First-principles data

## tetragonal TlInSe2 in I4/mcm
GGA-PBEsol results
G$_{VRH}$: 14.84 GPa
VRH Young's modulus: 38.22 GPa
elastic stiffness constant C$_{11}$: 46.30 GPa
elastic stiffness constant C$_{12}$: 17.93 GPa
elastic stiffness constant C$_{13}$: 17.52 GPa
expt.: C11 = 42.11 GPa (single crystal, ultrasonic pulse-echo overlap), C12 = 12.59 GPa (single crystal, ultrasonic pulse-echo overlap), C13 = 8.93 GPa (single crystal, ultrasonic pulse-echo overlap)

## MoPd7 in I4/mmm
PET-MAD-S 1.6 (machine-learned potential) results
volume per atom: 14.9 Å³/atom